Simulation summary

- Sr3Ca3Ga4As8 (space group C2): PBEsol volume 25.0 A^3/atom
- Rb2KPdCl4F2 (space group C2/m): PET-MAD-S 1.6 (machine-learned potential) volume 25.6 A^3/atom
- SrCdAsI (space group R-3m): r²SCAN+D3(BJ) volume 32.3 A^3/atom
- Ti3Si4C7 (space group R3m): r²SCAN+rVV10+SOC volume 11.4 A^3/atom
- VIr2Zn (space group P4/mmm): AM05 volume 13.5 A^3/atom
- TiWSi (space group Pnma): PET-OMat-S (machine-learned potential) volume 15.3 A^3/atom
- Co2PtPdSi2 (space group P4mm), +2.25% uniaxial strain along [110]: PBEsol volume 12.5 A^3/atom
- NbTe2 (niobium ditelluride) (space group R3m): vdW-DF3-opt2 volume 26.6 A^3/atom; vs measured: NbTe2 (C2/m): volume = 26.20 Å³/atom (diffraction)
- γ-GeTe (space group Pnma), +1% biaxial strain in the (001) plane: rVV10 volume 29.6 A^3/atom; vs measured: unstrained GeTe (Fm-3m): volume = 27.16 Å³/atom (diffraction)
- ScIn2AlN4 (space group Pmm2): r²SCAN+D3(BJ)-ATM volume 11.2 A^3/atom
- InAl4N2P3 (space group R3m), +2% biaxial strain in the (10-10) plane: PBEsol volume 17.6 A^3/atom
- Cu3AsSe2S2 (space group Cmm2): r2SCAN volume 19.8 A^3/atom
- ZnMoO4 (zinc molybdate) (space group I41/a), at 8 GPa: B1WC volume 10.1 A^3/atom; vs measured: ZnMoO4 (P-1) at ambient pressure: volume = 14.27 Å³/atom (diffraction)
- BaPt (space group R-3m): HSE06 volume 38.5 A^3/atom; vs measured: BaPt (P63/mmc): volume = 30.01 Å³/atom (293 K, diffraction)
- AgMg2AlTe4 (space group I-42m), at 1.5 GPa: rev-vdW-DF2 volume 31.2 A^3/atom
- Ru2CoAl4 (space group R-3m), -1% uniaxial strain along [11-20]: PBEsol volume 14.0 A^3/atom
- Al2AsSb (space group R-3m): r2SCAN volume 20.8 A^3/atom
- ordered NaBr0.5Cl0.5 (space group P4/nmm), 2 + 2 superlattice: PBEsol volume 24.0 A^3/atom
- InAl2NAs2 (space group I-4m2): r2SCAN volume 19.1 A^3/atom
- MgCd2SeSTe (space group Cm), +2% biaxial strain in the (001) plane: HSE06 volume 29.4 A^3/atom
- rock-salt scandium monoselenide (space group Fm-3m): PBEsol volume 19.6 A^3/atom; vs measured: volume = 20.09 Å³/atom (diffraction)
- zircon-type ScVO4 (space group I41/amd), at 2 GPa: HISS volume 11.4 A^3/atom; vs measured: ScVO4 (I41/amd) at ambient pressure: volume = 11.72 Å³/atom (diffraction)
- In2Ga3P3Sb2 (space group R3m): MACE-MPA-0 (machine-learned potential) volume 26.6 A^3/atom
- ScTiAl6 (space group Fm-3m): LDA volume 15.7 A^3/atom
- GeFBr (space group Pmn21): r²SCAN+rVV10 volume 21.5 A^3/atom
- ZrVWSi6 (space group Fmm2): LDA volume 13.9 A^3/atom
- MgZnGe2As4 (space group I-4): PET-OMat-S (machine-learned potential) volume 24.6 A^3/atom
- SrMg4 (space group I4/m): r²SCAN+rVV10 volume 27.8 A^3/atom; vs measured: SrMg4 (P63/mmc): volume = 30.15 Å³/atom (diffraction)
- Ti3TaNb2Mn3Ru3 (space group Cmm2): PBEsol volume 14.0 A^3/atom
- InGaMgO4 (space group R3m): PET-MAD-S 1.6 (machine-learned potential) volume 11.6 A^3/atom
- InGa3As3N (space group Pm), +1.2% uniaxial strain along [001]: PBEsol volume 20.7 A^3/atom
- MnCuZn6 (space group P4/mmm), +2% biaxial strain in the (001) plane: r²SCAN+rVV10 volume 13.5 A^3/atom